ordered Si0.5Ge0.375Sn0.125 [R3m] / HSE12 / computed band gap 0.48 eV
InCdTlI5Br [P1] / r²SCAN / computed band gap 1.88 eV
PtSn2HfS8 [C2/m], +1.5% biaxial strain in the (100) plane / HSE06 / computed band gap 1.58 eV
Be2KBO3F2 [R32], -1.5% biaxial strain in the (10-10) plane / r²SCAN / computed band gap 7.04 eV [measured: unstrained Be2KBO3F2 (R32): optical gap 8.43 eV (UV absorption edge)]
ZrRhBi [F-43m] / PBEsol / computed band gap 1.07 eV
Sc3YS8 [P1] / PBE0 / computed band gap 3.10 eV
ordered ZnS0.5Se0.5 [C2] / AM05 / computed band gap 1.75 eV
Ca3S2Te [P-3m1], -2.25% biaxial strain in the (0001) plane / r²SCAN / computed band gap 1.35 eV
Hg4BeSe5 [I-4] / HSE06 / computed band gap 0.59 eV
InAlBP3 [Pmn21] / HSE06 / computed band gap 1.22 eV
IrKSe2 [P-3m1] / DD-RSH-CAM / computed band gap 2.15 eV
AgHg2BSe4 [Pmn21] / B3PW91 / computed band gap 1.29 eV
Pb4SnSe2Te3 [R3m] / r²SCAN / computed band gap 0.61 eV
SnBi2SrO6 [R3], at 4 GPa / HSE06 / computed band gap 4.08 eV
BiGaCl6 [P312] / HSE06+D3 / computed band gap 4.56 eV
Cu2Mg2Ba [I4/mmm] / SG4 / computed band gap 0.00 eV
SrCa3Cl8 [Pm-3m] / DSH / computed band gap 8.00 eV
InNiIrSc [F-43m] / HSE06 / computed band gap 0.00 eV
AlIrY [P-62m] / WC / computed band gap 0.00 eV
P [R-3m], at 4 GPa / HSE06+D3 / computed band gap 1.56 eV [measured: P (black phosphorus, Cmce) at ambient pressure: band gap 0.3 eV (bulk)]
GaCa3N [Pm-3m] / AM05 / computed band gap 0.00 eV
Sn2HfTe6 [P-3m1], -1% biaxial strain in the (0001) plane / BEEF-vdW / computed band gap 0.00 eV
Sn2Ba4SeS7 [P1] / optB88-vdW / computed band gap 1.80 eV
Ca4N2ClI [R-3m] / HSE06 / computed band gap 3.38 eV